DFT results

crystal; space group; case; theory; remark; result; measured
Sr2Pd4Si3; #119; -; PET-OMat-S (machine-learned potential); -; bulk modulus B 81 GPa; -
Ti3Nb3Pt2; #155; -; PBEsol; -; "reflectance at 589 nm 70.92 %; n at 589 nm 3.118; absorption index k at 589 nm 5.092; n at 193 nm 1.228; absorption index k at 193 nm 2.617"; -
HfV2C2; #166; -; optB88-vdW; -; near-Fermi-level density of states (DOS, window half-width ≈ 0.2 eV) 0.449 states/eV per atom; -
ZrSe; #189; -; r2SCAN; -; V/N 22.7 Å^3/atom; -
ordered Sn0.4Si0.2Ge0.4; #160; +1.2% biaxial strain in the (0001) plane; SevenNet-0 (machine-learned potential); -; "E(ε) − E(0) 1.394 meV/atom; mean in-plane normal stress in the tension-positive convention 0.699 GPa"; -
K2CaHfSe4; P2/m; -; WC; doubtful: it includes the strain energy of another functional's geometry; formation energy per atom -1.51 eV/atom; -
Ba2VO3H; #71; at 6 GPa; PET-OMat-S (machine-learned potential); -; V/N 14.8 Å^3/atom; -
VWGe4; #12; -; LDA; -; near-Fermi-level density of states (DOS, window half-width ≈ 0.2 eV) 0.390 states/eV per atom; -
Na2SnI4; #65; -; SCAN+rVV10; -; calculated band gap 2.58 eV; -
SrIr3Ga2; P6/mmm; -; PBEsol; -; formation energy per atom -0.46 eV/atom; -
Ca2BiNbO6; #12; -1% uniaxial strain along [010]; r2SCAN; -; "directionally averaged hole effective mass (harmonic mean) 0.537 mₑ; E(ε) − E(0) 0.792 meV/atom; uniaxial stress (tension positive) -1.578 GPa"; -
Hg2SiS4; #121; -; vdW-DF2; -; electron effective mass m* 0.19 mₑ; -
NiTi2Te4; #12; -; vdW-DF-C09; -; near-Fermi-level density of states (DOS, window half-width ≈ 0.2 eV) 0.595 states/eV per atom; -
Mn4FeRu3Ni4Ga4; #215; -; AM05; -; magnetic moment per atom 1.01 μB per atom; -
Ti3VFe4; #123; -; r2SCAN; doubtful: it includes the strain energy of another functional's geometry; formation energy per atom -0.14 eV/atom; -
BiSb5S2Te7; Cm; -; r2SCAN+D3(BJ); -; formation energy per atom -0.17 eV/atom; -
CS2; P42/mnm; -; optB88-vdW; -; "modulus of rigidity (Hill average) 1.83 GPa; Young's modulus (Voigt–Reuss–Hill average) 5.04 GPa; elastic constant C11 7.29 GPa; elastic constant C12 6.76 GPa; elastic constant C13 5.95 GPa"; -
Cu2BiScSe4; #38; -; r2SCAN; -; relative energy E_rel (reference: I-42m ordering) -2.515 meV/atom; -
Sn4GeSi7; #156; -; LDA; -; calculated band gap 0.00 eV; -
MgHg3S2Se2; R3m; -; PBEsol+D3(BJ); -; "elastic constant C44 8.39 GPa; VRH Poisson's ratio 0.421; isotropic aggregate VP 3.288 km/s; transverse sound velocity vt of the polycrystalline aggregate 1.216 km/s; Debye temperature from elastic constants 138.8 K"; -
CrAu3; #221; -; HSE06; -; "near-Fermi-level density of states (DOS, window half-width ≈ 0.2 eV) 0.251 states/eV per atom; spin polarisation in the vicinity of the Fermi level -35.02 %; maximum site-projected spin moment 4.162 μ_B"; -
BaSb3; #14; -; HSE06; -; V/N 36.8 Å^3/atom; -
ZnIn2GeO6; R3; -; MN15; -; calculated minimum vertical band gap 5.350 eV; -
Mg3ZnS2Se2; #156; -; vdW-DF; -; V/N 25.2 Å^3/atom; -
NiAgCuAl; #47; +2% biaxial strain in the (001) plane; PBEsol; -; calculated band gap 0.00 eV; -
Zr3Ir2PdGaAl2; #38; -; PET-MAD-S 1.6 (machine-learned potential); -; frequency of the lowest Γ-point optical mode (negative values denote imaginary frequencies) 107.6 cm-1; -
SiSn; I-4; -0.8% biaxial strain in the (001) plane; GFN1-xTB (tight binding); -; V/N 26.6 Å^3/atom; -
hexagonal Sb2Te; P-3m1; -1.5% uniaxial strain along [11-20]; HSE06+D3(BJ); -; V/N 29.5 Å^3/atom; -
In5C3N; #186; +0.75% biaxial strain in the (10-10) plane; vdW-DF2; -; "E(ε) − E(0) 0.644 meV/atom; mean in-plane normal stress in the tension-positive convention 0.856 GPa"; -
C22H12S4; P-1; at 2 GPa; r2SCAN+D3(BJ); doubtful: the cell isn't fully relaxed; V/N 9.7 Å^3/atom; C22H12S4 (P-1) at ambient pressure: volume 10.92 Å³/atom (93 K, diffraction)
Ta2C; #140; -; PBEsol; -; formation energy per atom -0.20 eV/atom; Ta2C (P-3m1): formation enthalpy -51 kcal/mol (298 K)
PbS; #221; at 1.5 GPa; PBEsol+D3; -; V/N 22.0 Å^3/atom; PbS (Fm-3m) at ambient pressure: volume 25.98 Å³/atom (200 K, diffraction)